PET-OMat-S (machine-learned potential) run on BiCrF6 (R-3) (remark: doubtful: it relaxed to a cell whose proportions differ from the given one's by over 8%) finished: frequency of the lowest Γ-point optical mode (negative values denote imaginary frequencies) = 84.30 1/cm
hybrid DFT (HSE06) run on orthorhombic Cs₂Ag₂TiS₄ (C222) finished: calculated VBM–CBM gap = 2.51 eV [experiment: Cs2Ag2TiS4 (P42/mcm): optical gap 2.44 eV (at an unstated temperature, from optical measurements)]
PET-OMAD-S (machine-learned potential) run on rhombohedral Ba₃Be₃AsP₂H₃ (R3) finished: G_Hill = 44.70 GPa, Hill-averaged Young's modulus = 107.2 GPa, maximum zone-centre phonon frequency ω_max of the modelled cell = 1492 1/cm, ΔH_mix relative to BaBePH (P3m1) and BaBeAsH (P3m1) = -0.528 meV atom⁻¹, Hill-averaged Poisson ratio = 0.200, longitudinal acoustic velocity (polycrystalline average) = 5.050 km s⁻¹
DFT-LDA run on rhombohedral Ca₂AuO₂Br (R3̄m) (remark: without LO-TO splitting) finished: highest phonon wavenumber at q = 0 (without LO–TO splitting) = 612 1/cm
TM run on rhombohedral TiFe₃CoAu (R3m) (remark: doubtful: it includes the strain energy of another functional's geometry) finished: enthalpy of formation = -0.13 eV/atom
DFT (r2SCAN) run on orthorhombic CsRbSe₂ (Pmc2₁) (remark: without LO-TO splitting) finished: highest phonon wavenumber at q = 0 (without LO–TO splitting) = 253 1/cm
DFT (r2SCAN) run on tetragonal Ru₃Cu₂Al₅ (P4/mmm) finished: DOS within ~0.2 eV of E_F = 0.485 states/eV per atom
hybrid DFT (HSE06) run on tetragonal BaGaAlSe₄ (P4/nbm), -0.75% isotropic strain within the (001) plane finished: calculated minimum direct band gap = 3.144 eV, total energy per atom referenced to zero strain = 0.589 meV atom⁻¹, average in-plane stress (σ_xx + σ_yy)/2 (tensile > 0) = -0.434 GPa
DFT (PBEsol) run on Heusler TiFe₂Ga finished: calculated VBM–CBM gap = 0.00 eV
PET-MAD-S 1.6 (machine-learned potential) run on orthorhombic Na₃AsS₄ (Pmn2₁) finished: V/N = 27.0 A^3/atom
DFT (PBEsol) run on tetragonal Hf₂RhCu₃ (P4mm), P = 4 GPa finished: frequency of the lowest Γ-point optical mode (negative values denote imaginary frequencies) = 80.63 1/cm
hybrid DFT (HSE06) run on tetragonal W₂P (I4/mcm), in the unit cell of W₂B finished: calculated VBM–CBM gap = 0.00 eV